Computed values

At the DFT (r2SCAN) level, HfMoSi [P-62m] shows a volume of 16.4 Å³ per atom.
According to r2SCAN+U, NiCsF4 [Pmma] has a net magnetic moment of 0.00 μB per atom.
At the DFT-PBE level, Cu3Na2KAs2 [R-3m] shows a volume of 21.4 Å³ per atom.
At the r2SCAN+rVV10 level, Ac2LaO4Br [P4/mmm] shows a formation energy of -3.51 eV per atom.
According to DFT (r2SCAN), Cu2BaSiP3 [Ama2] has a density of 4.70 g/cm³, a cohesive energy of 4.08 eV/atom and a states at Fermi level of 0.25 per eV per atom.
According to DFT (r2SCAN), CdCu2Nd2 [Cmmm] (remark: 4f moments left out) has a net magnetic moment of 0.00 μB per atom.
At the PBEsol+DMFT at 600 K with U = 6.8 eV and a fixed double counting, paramagnetic level, CuCo2 [R-3m] (u: 6.8, double counting: fixed, kelvin: 600) shows a paramagnet's gap by DMFT of 0.0 eV, a mass enhancement by DMFT of 2.0, an electronic heat capacity coefficient γ by DMFT, per formula unit of 38.3 mJ/(mol K²), a paramagnet's largest lasting local moment along one axis by DMFT of 0.7 μB and a largest instantaneous local moment along one axis by DMFT of 1.60 μB.
At the r2SCAN+rVV10 level, SiNH7 [R3m] shows a net magnetic moment of 0.00 μB per atom.
According to hybrid DFT (HSE06), Li2CN2 [I4/mmm] has a calculated band gap of 4.88 eV.
At the hybrid DFT (HSE06) level, AgTaXe2I6 [Fm-3m] shows a calculated least direct gap of 1.86 eV, a density of 5.28 g/cm³ and an energy above competing phases of 157 meV/atom.
According to hybrid DFT (HSE06), V3TeBr7 [P3m1] has a calculated band gap of 1.38 eV.
According to r2SCAN+U, VLaNaO4 [Cmcm] has a density of 5.18 g/cm³.
At the DFT (r2SCAN) level, NaRhTiO4 [Cmc21] shows a formation energy of -2.17 eV per atom.
At the hybrid DFT (HSE06) level, Mn3CrPN5 [P21] shows a band gap by HSE06 of 0.83 eV.
According to DFT (r2SCAN), AlCrVO7 [P21] (element: Li) has a mean voltage of filling it with Li of 3.35 V and a capacity on filling it with Li of 108 mAh/g.
At the DFT (r2SCAN) level, Ti2Th3SiO12 [C2/c] shows a formation energy of -3.68 eV per atom.
According to DFT (r2SCAN), In2SrS4 [Fddd] has a density of 4.02 g/cm³, an energy above competing phases of -41 meV/atom and a cohesive energy of 3.92 eV/atom.
In the lab, VMnLiO4 (Cmcm) shows a volume of 11.45 Å³/atom (297 K, diffraction). According to r2SCAN+rVV10, VMnLiO4 [Cmcm] has a volume of 11.0 Å³ per atom.
As measured, Ca3GeO (Pnma) has a volume of 21.12 Å³/atom (diffraction). According to DFT (r2SCAN), orthorhombic inverse perovskite Ca3GeO [Pnma] has a volume of 20.9 Å³ per atom.
According to r2SCAN+U, Cr2O5 [C2/c] has a net magnetic moment of 0.29 μB per atom.
In the lab, CuPS3 (P42/mnm) shows a band gap of 2.2 eV (298 K, UV-vis diffuse reflectance). According to r2SCANh, CuPS3 [C2221] has a calculated least direct gap of 2.26 eV, a density of 3.18 g/cm³ and an energy above competing phases of 6 meV/atom.
According to r2SCAN+rVV10, Pd3RbAsTe3 [R3m] has a formation energy of -0.43 eV per atom.
At the DFT (r2SCAN) level, LaAuZnGe [Amm2] shows a net magnetic moment of 0.00 μB per atom.
At the r2SCAN+rVV10 level, CrNa3P2 [Ibam] shows a net magnetic moment of 0.50 μB per atom.